Calculated properties

## Na2CuSbS4 (Pmm2)
PBEsol+DMFT results
largest persistent d-electron local moment in the paramagnet: 0.064 μ_B
max. instantaneous d moment: 0.396 μ_B
mass enhancement m*/m: 1.018

## SrCaS4 (C2/m)
PBEsol results
formation energy: -1.4 eV atom⁻¹

## TaCoTe5 (Cmcm)
r2SCAN+rVV10 results
density: 7.997 g/cm3
mean nearest-neighbour distance: 2.601 Å
lattice parameter a: 3.636 Å
b: 13.13 Å
c-axis lattice parameter: 15.27 Å
average Co-site bond length (6 nearest neighbors): 2.536 Å

## Ca4AsS2Cl (I4/mmm)
PBEsol results
elastic Debye temperature θ_D: 394.2 K

## PtSeTe (P3m1)
optB88-vdW results
volume: 24 Å3/atom

## Mn3Pd5 (P4/mmm), spins ferromagnetic
LDA results
magnetic moment per atom: 1.7 Bohr magnetons per atom

## YGe (P63/mmc), started as NiAs type
r2SCAN results
theoretical band-gap energy: 0.0 eV
experiment: YGe (Cmcm): band gap = 0 eV (metallic, no gap)

## Ti5Co6Cu (Immm)
PBEsol results
volume: 12 Å3/atom

## CTe14 (R-3m)
rVV10 results
volume: 40 Å3/atom

## TaPd7 (Fm-3m)
revTPSS results
remark: doubtful: it includes the strain energy of another functional's geometry
formation energy: -0.3 eV atom⁻¹

## HfTiSe4 (Cm)
r2SCAN+D3(BJ) results
energy relative to the ordered C2/m structure: 0.353 meV/atom

## MnFe11Co4Pd2Ni2 (I4mm), on the lattice of MnFe11Pt4Pd2Ni2
r2SCAN results
density of electronic states g(E) within roughly 0.4 eV on either side of the Fermi level: 0.628 states/eV per atom
spin polarisation of the electronic states near the Fermi level: -56.31 %
maximum local spin moment: 3.607 μ_B

## IrRhSn4 (P4/mmm)
BLYP results
density of electronic states g(E) within roughly 0.2 eV on either side of the Fermi level: 0.468 states/eV per atom

## nickeline (NiAs) (P63/mmc)
LDA results
volume: 14 Å3/atom
experiment: volume = 14.07 Å³/atom (diffraction)

## SiGeS4 (I-4), -1% biaxial strain in the (100) plane
SCAN results
theoretical minimum vertical band gap: 3.045 eV

## Ca3Cd (Cmcm)
PBEsol results
formation energy: -0.2 eV atom⁻¹

## Mg3Y4Co2 (P2/m)
r2SCAN results
volume: 24 Å3/atom

## Hf3Ge2 (P4/mbm)
HSE03+SOC results
theoretical band-gap energy: 0.0 eV
experiment: band gap = 0 eV (metallic, no gap)

## ZrPdHg2 (P4/mmm)
MS-PBEl results
theoretical band-gap energy: 0.0 eV

## V5Nb3 (P4/mmm), on the lattice of V5Mo3
PBEsol results
density of electronic states g(E) within roughly 0.2 eV on either side of the Fermi level: 1.494 states/eV per atom

## MnPd2In (Fm-3m), +3% biaxial strain in the (001) plane, other dimensions held
r2SCAN results
density of electronic states g(E) within roughly 0.2 eV on either side of the Fermi level: 0.426 states/eV per atom
average band velocity magnitude at E_F: 8.436 10⁵ m/s
spin polarisation of the electronic states near the Fermi level: -16.45 %
maximum local spin moment: 4.391 μ_B
orbital magnetic moment μ_L of the most magnetic species: 0.006 μ_B
E_strained − E_unstrained: 23.44 meV/atom
experiment: unstrained MnPd2In (Fm-3m): ordered moment = 4.3 μB (powder, for Mn, neutron diffraction)

## Mn2Ag2AsS6 (C2)
PBEsol results
remark: doubtful: the cells may differ in a second way, such as a distortion that only some of them made, so their differences needn't come from the stated change
magnetic moment per atom: 0.5 Bohr magnetons per atom

## NbCo4Al3 (I4/mmm), +2% biaxial strain in the (001) plane, other dimensions held
r2SCAN results
magnetic moment per atom: 0.3 Bohr magnetons per atom

## GaAlAs2 (P-4m2), +3.6% shear strain between [100] and [001]
LDA results
conduction-band effective mass: 0.07 m_e